Simulation summary

According to DFT-HSE06, HfZrSe4 (P-3m1) has a calculated direct gap E_g,dir of 1.709 eV.

According to GW (G0W0 from PBE), GeSi5C6 (P31m) (-0.5% biaxial strain in the (10-10) plane) has a calculated direct gap E_g,dir of 3.156 eV.

At the B3PW91 level, CuAlTe2 (P3m1) (-1% biaxial strain in the (0001) plane) shows a calculated direct gap E_g,dir of 0.562 eV. Experiment gives unstrained CuAlTe2 (chalcopyrite, I-42d) a band gap of 2.06 eV (300 K).

At the DFT-r2SCAN level, GaBN2 (P-6m2) shows a calculated direct gap E_g,dir of 2.616 eV.

According to DFT-PBE, CdInAlO4 (R3m) has a calculated direct gap E_g,dir of 1.192 eV.

According to HSE06@PBE, cubic Sr2CaWO6 (at 2 GPa) has a calculated direct gap E_g,dir of 4.746 eV. When Sr2CaWO6 (double perovskite, P21/c) at ambient pressure is measured, the band gap is 3.51 eV (powder, optical gap quoted from earlier work).

At the HSE06@PBE level, Ca2SiO4 (P63mc) shows a calculated direct gap E_g,dir of 4.930 eV.

At the WC level, In5AlN6 (P-4m2) (remark: doubtful: the gap is so narrow that the bands may be crossed or inverted) shows a calculated direct gap E_g,dir of 0.095 eV.

According to DFT (LDA), Ge3Si3N8 (C2) (+3% shear strain between [010] and [001]) has a calculated direct gap E_g,dir of 3.185 eV.

At the MS2 level, NaCl-type AgCl shows a calculated direct gap E_g,dir of 3.268 eV. As measured, it has a smallest direct gap of 5.1 eV (roughly, at an unstated temperature, from the absorption edge).

At the DFT-PBEsol level, ZrWO5 (Pm) (-3% biaxial strain in the (100) plane) shows a calculated direct gap E_g,dir of 2.305 eV.

At the DFT-PBE level, Si2GeSn (P-4m2) (+2% biaxial strain in the (001) plane, other dimensions held) (remark: doubtful: the gap is so narrow that the bands may be crossed or inverted) shows a calculated direct gap E_g,dir of 0.132 eV.

According to TASK, RuFeTe4 (P2/m) has a calculated direct gap E_g,dir of 1.197 eV.

At the HSE06@PBE level, Ruddlesden-Popper Sr2ZrO4 (at 12 GPa) shows a calculated direct gap E_g,dir of 5.272 eV.

At the DFT (LDA) level, Pb2ScNbO6 (Amm2) (on the lattice of Pb2InNbO6) shows a calculated direct gap E_g,dir of 2.665 eV. Experimentally, unstrained Pb2ScNbO6 (alloy, Pm-3m) has a band gap of 3.2 eV (optical absorption edge).

At the PBE0@PBE level, Hf2ZrS6 (R-3) (+0.75% biaxial strain in the (0001) plane) shows a calculated direct gap E_g,dir of 3.162 eV.

According to HSE06@PBE, In4AlGaSe3S3 (Cm) (+2% biaxial strain in the (001) plane, other dimensions held) has a calculated direct gap E_g,dir of 1.933 eV.

At the DFT-PBEsol level, YAlO3 (R-3c) (-0.5% biaxial strain in the (0001) plane) shows a calculated direct gap E_g,dir of 5.123 eV.

According to HSE06@PBE, La2O2Se (P-3m1) (-0.5% biaxial strain in the (10-10) plane) has a calculated direct gap E_g,dir of 3.987 eV.

According to DFT-PBEsol, GeTi2O6 (C222) has a calculated direct gap E_g,dir of 3.653 eV.

According to DFT-HSE06, Ca2ScNbO6 (P4/mmm) has a calculated direct gap E_g,dir of 2.771 eV.

According to HSE06@PBE, rutile GeO2 (P42/mnm) has a calculated direct gap E_g,dir of 3.431 eV. Measurements on GeO2 (P42/mnm) find a band gap of 4.68 eV (rutile).

At the HSE06@PBE level, Ga3InO6 (Cm) shows a calculated direct gap E_g,dir of 2.870 eV. Experiment gives In0.5Ga1.5O3 (alloy, monoclinic beta-Ga2O3 type (dominant), C2/m) a band gap of 4.55 eV (film).

According to DFT (LDA), Na3LiS4 (P-3m1) has a calculated direct gap E_g,dir of 1.188 eV.